How well do first-principles methods describe LiPtGa2 (Fm-3m)?

Volume. In the lab it is 13.87 Å³/atom (diffraction). Calculations give 14.17 Å³/atom with PET-MAD-S 1.6 (machine-learned potential), 14.1 Å³/atom with GGA-PBEsol, 14.09 Å³/atom with r2SCAN+rVV10, 14.74 Å³/atom with SevenNet-l3i5 (machine-learned potential), 14.79 Å³/atom with GGA-PBE, 13.67 Å³/atom with DFT-LDA, 16.99 Å³/atom with vdW-DF2, 13.71 Å³/atom with SCAN, 14.21 Å³/atom with r²SCAN, 14.76 Å³/atom with SevenNet-0 (machine-learned potential), 14.83 Å³/atom with PW91, 14.57 Å³/atom with MACE-MPA-0 (machine-learned potential) and 14.08 Å³/atom with PET-OMAD-S (machine-learned potential).

Lattice constant a. Measurements give 6.055 Å (filled CaF2 type). Calculations give 6.088 Å with GGA-PBEsol and 6.183 Å with GGA-PBE.